Simulation summary

compound & symmetry & system & measured & method & remark & result \\
\hline
TiInO$_3$ (titanium indium oxide) & #161 & - & - & PBE+rVV10L & doubtful: it includes the strain energy of another functional's geometry & alloy formation enthalpy from the R$\bar{3}$c parent compounds In$_2$O$_3$ and Ti$_2$O$_3$ 81.99 meV per atom \\
SnPtSe2S2 & - & sheet & - & DFT (PBE) & doubtful: it includes the strain energy of another functional's geometry & mixing energy relative to isostructural SnPtS$_4$ and SnPtSe$_4$ sheets 20.62 meV per atom \\
Ag-Hg-Sn compound Ag$_5$HgSn$_2$ & #6 & In$_\text{Sn}$ (site 1 of 2), 1 out of 8 & - & DFT (r2SCAN) & - & lattice parameter along the a axis 5.346 Å; cell parameter along the b axis 4.824 Å; cell parameter along the c axis 6.080 Å; mean dopant-site bond length (CN = 12) 3.014 Å; lattice volume change on a per-atom basis -0.425 % \\
ordered Hg$_{0.5}$Zn$_{0.5}$S & #156 & - & - & GLLB-SC & - & electron effective mass m* 0.12 m0 \\
Ti$_2$Pt$_2$GeSi & #160 & (11$\bar{2}$0) surface, slab thickness = 4.2 Å & - & DFT (r2SCAN) & - & VBM depth below vacuum 4.2 eV \\
TiSnSi$_2$O$_8$ & #6 & - & - & PBE+U & - & direction-averaged hole mass m$_h$ (harmonic mean) 1.610 m0; alloy formation enthalpy from the Pmn21 parent compounds SnSiO$_4$ and TiSiO$_4$ 4.473 meV per atom \\
manganese aluminum germanide & - & (001) thin film, around 12 Å in thickness & - & DFT (PBEsol) & - & lattice parameter along the a axis 3.860 Å; average distance from each atom to its closest neighbor 2.556 Å; thickness between the outermost atoms 9.473 Å \\
BiP & R3m & (11-20) surface, 8.1 Å film & - & PW91 & doubtful: it includes the strain energy of another functional's geometry & specific surface energy 0.3 J/m^2 \\
Ga2Al3Sb4As & R3m & (11-20) surface, 6.5 Å film & - & PBEsol+D3(BJ) & doubtful: the gap is so narrow that the bands may be crossed or inverted & theoretical bandgap 0.1 eV \\
InGa$_3$Al$_2$P$_6$ (indium gallium aluminum phosphide) & #115 & P$_\text{Al}^{0}$, 24-site supercell, all Δμ = 0 relative to the elemental phases & - & DFT (PBEsol) & - & formation energy E$_f$ 2.8 eV \\
La$_3$AgGeS$_7$ & #173 & V$_\text{La}^{0}$, 24-site supercell & - & DFT (PBEsol) & doubtful: the moment doesn't fit the electron count, so bands are partly filled on this k-mesh & net magnetic moment of the simulation cell (spin only) 0.531 μB; max. atomic spin moment m$_s$ 0.081 μB \\
Ta4Cr3WN8 & P-6m2 & - & - & MS2 & doubtful: it includes the strain energy of another functional's geometry & E$_f$ -0.7 eV per atom \\
Zn5S3SeTe & Cm & neutral Te-on-S antisite (site 2 of 3), 30-atom cell & - & DFT (PBE) & - & average displacement of first-nearest-neighbor atoms away from the defect site 0.210 Å; largest displacement magnitude among host-lattice atoms 0.216 Å \\
niobia & #55 & - & Nb2O5 (P2/m): shear modulus 58.5 GPa (polycrystal, 295 K, sonic resonance); Nb2O5 (phase not stated): Young's modulus 180 GPa (298 K) & DFT (PBE) & - & G$_{VRH}$ 20.06 GPa; Young's modulus (Voigt–Reuss–Hill average) 46.10 GPa \\
RbKSeBr$_3$Cl$_3$ & #160 & - & - & HSEsol & - & theoretical bandgap 2.7 eV \\
SnGe & P63/mmc & (10-10) surface, 10.1 Å film & - & DFT (LDA) & - & vacuum work function 4.3 eV \\